DFT results

- germanium disulphide (Pa-3, #205): rev-vdW-DF2 enthalpy of formation -0.08 eV/atom; vs experiment: GeS2 (P21/c): formation enthalpy = -125 kJ/mol (at 298 K, by fluorine bomb calorimetry)
- Sc2Ge (P63/mmc): r2SCAN enthalpy of formation -0.67 eV/atom
- Ta3MoC4 (Pmmm): LDA enthalpy of formation -0.47 eV/atom
- silver indium ditelluride (P-4m2, #115): PBEsol enthalpy of formation -0.21 eV/atom; vs experiment: AgInTe2 (I-42d): formation enthalpy = -123 kJ/mol, or -0.3187 eV/atom
- CuCo2Zr2 (Immm, #71): PET-OMat-S (machine-learned potential) enthalpy of formation -0.29 eV/atom
- InTlSr2Br6 (R3, #146): r2SCAN enthalpy of formation -1.88 eV/atom
- Al2Ga3TlAs6 (P3m1, #156): r2SCAN+rVV10 (remark: doubtful: it includes the strain energy of another functional's geometry) enthalpy of formation -0.36 eV/atom
- ordered CdSiP0.5SbAs0.5 (C2, #5): r2SCAN enthalpy of formation -0.08 eV/atom
- Na2CdSiSeTe3 (Cm): SevenNet-l3i5 (machine-learned potential) enthalpy of formation -0.56 eV/atom
- Bi3AsTe6 (R3m): MACE-MPA-0+D3(BJ) (machine-learned potential) enthalpy of formation -0.18 eV/atom
- Cd3ZnSe3Te (Cm): r2SCAN enthalpy of formation -0.70 eV/atom
- ordered LiMg0.5Zn0.5H3 (R3, #146): r2SCAN+D3(BJ) enthalpy of formation -0.23 eV/atom
- ZrPtAl (P-62m): HSE06 enthalpy of formation -1.22 eV/atom
- ordered MgS0.2Se0.8 (Immm, #71): PBEsol enthalpy of formation -1.30 eV/atom
- ordered Ga0.625Al0.375P (R3m, #160): vdW-DF (remark: doubtful: it includes the strain energy of another functional's geometry) enthalpy of formation -0.55 eV/atom
- 3R-tungsten(IV) selenide: RPA@r2SCAN enthalpy of formation -0.62 eV/atom; vs experiment: WSe2 (P63/mmc): formation enthalpy = -185.3 kJ/mol (298 K)